DFT results

Within r2SCAN meta-GGA, Sc2ZrB5 (scandium zirconium boride) (Cmcm, orthorhombic) (remark: the magnetic order is undecided) is found to have a highest magnetic moment on any atom of 0.13 μ_B, a saturation magnetisation μ_0M_s of 0.05 T and an absolute spin polarisation at the Fermi level of 22 %.
Within r2SCAN meta-GGA, the Ni-Ir-Pt compound Ni3Ir2Pt2 (R-3m, rhombohedral) (remark: the magnetic order is undecided) is found to have a highest magnetic moment on any atom of 0.91 μ_B, a saturation magnetisation μ_0M_s of 0.00 T, an absolute spin polarisation at the Fermi level of 0.00 % and an energy of the lowest non-ferromagnetic order relative to the ferromagnetic state of -24 meV per magnetic atom.
CsThCo4Ge2P2 (P4/mmm) was studied in r2SCAN meta-GGA (remark: the magnetic order is undecided), where its highest magnetic moment on any atom equals 1.11 μ_B, its saturation magnetisation μ_0M_s equals 0.28 T, its absolute spin polarisation at the Fermi level equals 45 % and its energy of the lowest non-ferromagnetic order relative to the ferromagnetic state equals 0.0 meV per magnetic atom.
Cu2TaNiTe4 (copper tantalum nickel telluride) (Fmm2, orthorhombic) was studied in r2SCAN+rVV10, where its highest magnetic moment on any atom equals 0.79 μ_B, its saturation magnetisation μ_0M_s equals 0.06 T, its absolute spin polarisation at the Fermi level equals 93 % and its energy of the lowest non-ferromagnetic order relative to the ferromagnetic state equals 7 meV per magnetic atom.
Fe2Co2GaTe (iron cobalt gallium telluride) (P-6, hexagonal) was studied in r2SCAN meta-GGA, where its highest magnetic moment on any atom equals 2.88 μ_B, its saturation magnetisation μ_0M_s equals 1.08 T, its absolute spin polarisation at the Fermi level equals 41 % and its energy of the lowest non-ferromagnetic order relative to the ferromagnetic state equals 32.8 meV per magnetic atom.
Co2ZrGe (cobalt zirconium germanide) (Pnma, orthorhombic) was studied in r2SCAN meta-GGA, where its highest magnetic moment on any atom equals 1.26 μ_B, its saturation magnetisation μ_0M_s equals 0.00 T, its absolute spin polarisation at the Fermi level equals 0.00 % and its energy of the lowest non-ferromagnetic order relative to the ferromagnetic state equals -48 meV per magnetic atom.
Sc5ZrC4 (scandium zirconium carbide) (C2/m, monoclinic) was studied in r2SCAN meta-GGA, where its highest magnetic moment on any atom equals 0.09 μ_B, its saturation magnetisation μ_0M_s equals 0.08 T and its absolute spin polarisation at the Fermi level equals 33 %.
Within r2SCAN+U, MgNi2O4 (Pmma) is found to have a highest magnetic moment on any atom of 1.69 μ_B, a saturation magnetisation μ_0M_s of 0.00 T and an energy of the lowest non-ferromagnetic order relative to the ferromagnetic state of -34 meV per magnetic atom.
Within r2SCAN meta-GGA, spinel V2MgO4 (Fd-3m, cubic) (remark: the magnetic order is undecided) is found to have a highest magnetic moment on any atom of 1.47 μ_B and a saturation magnetisation μ_0M_s of 0.00 T. When V2MgO4 (Fd-3m) is measured, the ordered moment is 0.47 μB (for V, the component along c, at a low temperature, by neutron diffraction, on a single crystal).
Cu6Al5IrTe12 (I-4) was studied in r2SCAN+rVV10, where its highest magnetic moment on any atom equals 0.50 μ_B, its saturation magnetisation μ_0M_s equals 0.00 T, its absolute spin polarisation at the Fermi level equals 0.00 % and its energy of the lowest non-ferromagnetic order relative to the ferromagnetic state equals -19 meV per magnetic atom.
the Pa-Pt compound PaPt3 (Pm-3m, cubic) was studied in r2SCAN meta-GGA (remark: the magnetic order is undecided), where its highest magnetic moment on any atom equals 0.70 μ_B, its saturation magnetisation μ_0M_s equals 0.16 T, its absolute spin polarisation at the Fermi level equals 96 % and its energy of the lowest non-ferromagnetic order relative to the ferromagnetic state equals 0.0 meV per magnetic atom.
Pb26CrSe27 (I4/mmm) was studied in HSEsol (remark: the magnetic order is undecided), where its highest magnetic moment on any atom equals 3.66 μ_B and its saturation magnetisation μ_0M_s equals 0.03 T.
Within HSE06 hybrid DFT, Ru2TiGe (P63/mmc) is found to have a highest magnetic moment on any atom of 0.11 μ_B and a saturation magnetisation μ_0M_s of 0.07 T.
Within r2SCAN+rVV10, CsCoGaRuO6 (C2221) is found to have a highest magnetic moment on any atom of 1.60 μ_B, a saturation magnetisation μ_0M_s of 0.00 T and an energy of the lowest non-ferromagnetic order relative to the ferromagnetic state of -41 meV per magnetic atom.
Within r2SCAN meta-GGA, Ti2OTe2 (I4/mmm, tetragonal) is found to have a highest magnetic moment on any atom of 0.49 μ_B, a saturation magnetisation μ_0M_s of 0.00 T and an energy of the lowest non-ferromagnetic order relative to the ferromagnetic state of -24.3 meV per magnetic atom.
MnC2H3PO6·2H2O (P2_1/c, monoclinic) was studied in r2SCAN+U+rVV10 (remark: the magnetic order is undecided), where its highest magnetic moment on any atom equals 4.18 μ_B, its saturation magnetisation μ_0M_s equals 0.00 T and its energy of the lowest non-ferromagnetic order relative to the ferromagnetic state equals 0.0 meV per magnetic atom.
Within r2SCAN meta-GGA, PdHf10C8S4 (P2/m, monoclinic) (remark: the magnetic order is undecided) is found to have a highest magnetic moment on any atom of 0.29 μ_B, a saturation magnetisation μ_0M_s of 0.00 T, an absolute spin polarisation at the Fermi level of 0.00 % and an energy of the lowest non-ferromagnetic order relative to the ferromagnetic state of -1 meV per magnetic atom.
Within HSE06 hybrid DFT, BaMo6O12 (barium molybdenum oxide) (I4/m, tetragonal) is found to have a highest magnetic moment on any atom of 0.71 μ_B, a saturation magnetisation μ_0M_s of 0.00 T and an energy of the lowest non-ferromagnetic order relative to the ferromagnetic state of -7 meV per magnetic atom.
Ag2BiO4 (P43) was studied in r2SCAN meta-GGA, where its highest magnetic moment on any atom equals 0.34 μ_B, its saturation magnetisation μ_0M_s equals 0.00 T and its energy of the lowest non-ferromagnetic order relative to the ferromagnetic state equals -8.6 meV per magnetic atom.
Within r2SCAN meta-GGA, Ca13Pb2Ti15Tc2O48 (P1) (remark: the magnetic order is undecided) is found to have a highest magnetic moment on any atom of 3.33 μ_B, a saturation magnetisation μ_0M_s of 0.03 T and an energy of the lowest non-ferromagnetic order relative to the ferromagnetic state of -3 meV per magnetic atom.
Within r2SCAN meta-GGA, the Hf-Ta-Ru compound HfTaRu2 (Fm-3m, cubic) is found to have a highest magnetic moment on any atom of 0.20 μ_B, a saturation magnetisation μ_0M_s of 0.06 T and an absolute spin polarisation at the Fermi level of 41 %.
Nb29N50 (niobium nitride) (Amm2, orthorhombic) was studied in r2SCAN meta-GGA (remark: the magnetic order is undecided), where its highest magnetic moment on any atom equals 0.56 μ_B, its saturation magnetisation μ_0M_s equals 0.04 T and its absolute spin polarisation at the Fermi level equals 28 %.
CoFe5N6 (cobalt iron nitride) (C2, monoclinic) was studied in r2SCAN meta-GGA, where its highest magnetic moment on any atom equals 3.08 μ_B, its saturation magnetisation μ_0M_s equals 0.00 T and its absolute spin polarisation at the Fermi level equals 0.00 %.
Within r2SCAN+U, MgFe5V6O24 (P1) (remark: the magnetic order is undecided) is found to have a highest magnetic moment on any atom of 3.97 μ_B and an energy of the lowest non-ferromagnetic order relative to the ferromagnetic state of -6 meV per magnetic atom.